DFT results

* Ba4RhAsBr2 in P2/m: WC volume 34.7 Å³ per atom
* Be2Cd2Se3S in Cm, monoclinic, fixed Be2Zn2Se3S cell: DD-r2SCANH calculated smallest direct gap 3.466 eV
* In6PAs5 in P-4m2, tetragonal: r2SCAN+D3(BJ)-ATM volume 27.7 Å³ per atom
* stannite-type Cu2ZnGeSe4: r2SCAN volume 21.8 Å³ per atom; vs experiment: volume = 21.73 Å³/atom (diffraction)
* ScPtPdZn intermetallic in I-4m2, tetragonal: optB88-vdW calculated band gap 0.00 eV
* CaYNi2 intermetallic in P4/mmm, tetragonal: SG4 density of states within about 0.2 eV of the Fermi level 0.567 states/eV per atom, mean Fermi velocity 4.763 10⁵ m/s
* LaCuSb in P-6m2: PET-MAD-S 1.6 (machine-learned potential) lowest optical phonon at the zone centre (negative if imaginary) 23.44 cm⁻¹
* TiSiC2 in P3m1, trigonal, ε_[0001] = -2%, uniaxial: OFR2 energy relative to the unstrained cell 2.388 meV/atom, uniaxial stress, positive in tension -2.896 GPa
* CaYZn in I4mm: HSE06 (remark: without LO-TO splitting) highest zone-center phonon 170 cm⁻¹
* MoAuAl intermetallic in I4mm, tetragonal: HSE06 calculated band gap 0.00 eV
* scandium nickel gallium germanide (Sc3NiGa3Ge2) in P-62m, hexagonal: HSE06 volume 16.8 Å³ per atom
* H in P63/mmc, hexagonal: LDA lowest optical phonon at the zone centre (negative if imaginary) -196.6 cm⁻¹